Sc3La2 (space group R-3m), (11-20)-oriented surface, slab thickness = 6.8 Å by HSEsol -> theoretical band gap 0.0 eV
K4H3F (space group Pm-3m), S(F) center, sublattice concentration 1/4 by r2SCAN -> theoretical widest gap near the Fermi level 3.705 eV, theoretical gap between filled and empty levels 0.000 eV
SnSe (space group I4/m) by TPSS -> theoretical widest gap near the Fermi level 1.241 eV, theoretical gap between filled and empty levels 1.241 eV [observed: SnSe (orthorhombic GeSe-type, Pnma): band gap = 0.92 eV]
GaAuNi2, (100)-oriented slab, thickness: approx. 9 Å, indexing: ordered cell, substitution: Pd for outermost Ni by r2SCAN -> work function 4.3 eV
PtNi2Al3 (space group P4/mmm), Pb substituting for Al (14-fold site), 1 in 12 by LDA (remark: doubtful: it includes the strain energy of another functional's geometry) -> substitution energy 2.7 eV
Pt5Ti3 (space group P4/mmm), (110)-oriented surface, slab thickness = 9.3 Å by PBEsol -> work function 4.7 eV
NiZn4P7 (space group P1), middle dopant–dopant configuration by r2SCAN+rVV10 (remark: doubtful: the reference from which the result counts may be unsound) -> interaction energy of the pair (negative for attraction) -0.785 eV
SnCo2Mn (space group Fm-3m), Pt(Sn) center, sublattice concentration 1/8 by AM05 -> density of states within about 0.4 eV of the Fermi level 0.643 states/eV per atom, spin polarisation near the Fermi level 8.65 %, net spin moment of the cell 42.24 μB, largest spin moment on one atom 3.194 μB